| Crystal | Symmetry | experiment | Theory | Bulk modulus [GPa] |
|---|---|---|---|---|
| K2Pd | I4/mmm | - | r²SCAN | 14 |
| CaSiTeO6 | No. 14 | - | r²SCAN | 92 |
| CsK2Fe8Te8 | Immm | - | r²SCAN | 22 |
| Sm7Mo7O30 | No. 148 | - | r2SCAN+U | 144 |
| Li4Ag2BiSb | No. 115 | - | r2SCAN+rVV10 | 50 |
| In2AsP | P3m1 | - | r2SCAN+rVV10 | 65 |
| Pt5AlTe2 | I4/mmm | - | r2SCAN+D4 | 64 |
| D03 Fe3Co | - | - | r²SCAN | 202 |
| MoO(PO4) | Cc | - | r2SCAN+U | 65 |
| MnPtO4 | No. 13 | - | r2SCAN+U | 237 |
| thallium bismuth selenide | No. 227 | TlBiSe2 (R-3m): bulk modulus = 35.1 GPa (powder, equation of state under pressure) | r²SCAN | 43 |
| Ti2GaB2 | No. 187 | - | r²SCAN | 169 |